{"compound": "SrGa2O(BO3)2", "space_group": "R-3c", "system": "(0001) surface, on: cation", "method": "r2SCAN meta-GGA", "adsorption energy for H₂O bound to a cationic metal or metalloid centre [eV]": -1.10, "adsorption energy for NH₃ bound to a cationic metal or metalloid centre [eV]": -0.96, "H₂O adsorption energy minus NH₃ adsorption energy on a metal/metalloid cation [eV]": -0.14}
{"compound": "orthopyroxene MgGeO₃", "method": "HSE06 hybrid DFT", "calculated smallest direct gap [eV]": 4.99, "measured": "optical gap 5.68 eV (polycrystal, 295 K, diffuse reflectance)"}
{"compound": "Ag₂CuSbTe₄", "space_group": "I4̄2m, No. 121", "system": "(102) surface", "method": "r2SCAN+rVV10", "work function [eV]": 5.26}
{"compound": "ordered AlSb₀.₅P₀.₅", "space_group": "P4̄m2, No. 115", "method": "r2SCAN meta-GGA", "K0 [GPa]": 70}